Q: What does GGA-PBEsol give for Li2CaAg2As2 (#166) (uniaxial ε_[0001] = +1.5%, ε_⊥ = 0)?
A: The DOS near E_F (about ±0.2 eV) is 0.137 states/eV per atom, the total energy per atom referenced to zero strain is 0.933 meV/atom and the uniaxial stress (+ tensile, − compressive) is 1.236 GPa.

Q: What does SevenNet-l3i5 (machine-learned potential) give for MnNbZn6 (#123)?
A: The VRH shear modulus G is 31.27 GPa, the modulus of elasticity (Hill average) is 85.36 GPa, the second-order elastic constant C11 is 128.8 GPa, the second-order elastic constant C12 is 105.5 GPa, the second-order elastic constant C13 is 90.24 GPa and the second-order elastic constant C33 is 122.5 GPa.

Q: What does r2SCAN+D3(BJ) give for LaScH2I4 (C2/m)?
A: The mean atomic volume is 27 Å³/atom.

Q: What does HSE give for Ba5SnS6 (#12) (ε_biax = +3% in the (100) plane, all other strains zero)?
A: The average nearest-neighbor distance is 3.166 angstrom, the minimum first-shell coordination distance d_min of Ba is 3.196 angstrom and the d_max from Ba to its first coordination shell is 3.329 angstrom.

Task: estimate the MACE-MPA-0 (machine-learned potential) result for Cd3Zn4S5Se2 (R3m).
Answer: bulk modulus B_0 53 GPa

Task: estimate the rVV10 result for C26H12F2N2O4 (#14) (remark: doubtful: the cell isn't fully relaxed).
Answer: mean atomic volume 10 Å³/atom
Experimentally, it has a volume of 10.64 Å³/atom (295 K, diffraction).

Q: What does HSE give for MgMnRhPt (#216)?
A: The DOS near E_F (about ±0.2 eV) is 0.225 states/eV per atom, the spin polarization around the Fermi energy is -25.23 %, the VRH shear modulus G is 75.85 GPa, the modulus of elasticity (Hill average) is 194.0 GPa, the second-order elastic constant C11 is 218.7 GPa and the second-order elastic constant C12 is 110.2 GPa.

Task: estimate the GGA-PBEsol result for Sc2TiNbGe2 (#115) (under biaxial strain of +3% in the (001) plane).
Answer: mean atomic volume 19 Å³/atom

Task: estimate the LDA result for BaCaNH (#186) (+1.2% uniaxial deformation along [0001]).
Answer: calculated electronic band gap 1.8 eV

Q: What does HSE give for Zr3W2 (#139) (+1.6% uniaxial deformation along [001])?
A: The mean atomic volume is 20 Å³/atom.

Task: estimate the v2-sregTM result for La3Y3P2As4 (#5) (+3% uniaxial deformation along [010]).
Answer: DOS near E_F (about ±0.4 eV) 0.118 states/eV per atom

Q: What does PET-OMat-S (machine-learned potential) give for BaNi2Zn3 (#63) (strained +3.38% in shear between [001] and [010])?
A: The total energy per atom referenced to zero strain is 2.788 meV/atom and the shear stress σ_s is 1.438 GPa.

Q: What does GGA-PBEsol give for Cr3Co4Sn2 (#164) (remark: not the ground state)?
A: The calculated electronic band gap is 0.0 eV.

Task: estimate the r2SCAN+D3(BJ) result for C7H4F2Se (#11).
Answer: formation energy from the elements -0.2 eV atom⁻¹

Q: What does MACE-MPA-0 (machine-learned potential) give for Co7Ir (P-6m2) (remark: without LO-TO splitting)?
A: The maximum zone-center phonon frequency (no LO-TO splitting) is 238 cm⁻¹.

Task: estimate the GGA-PBEsol result for Ca2NdRuO6 (#225) (remark: doubtful).
Answer: min. optical phonon freq. at Γ (imag. as negative) -217.4 cm⁻¹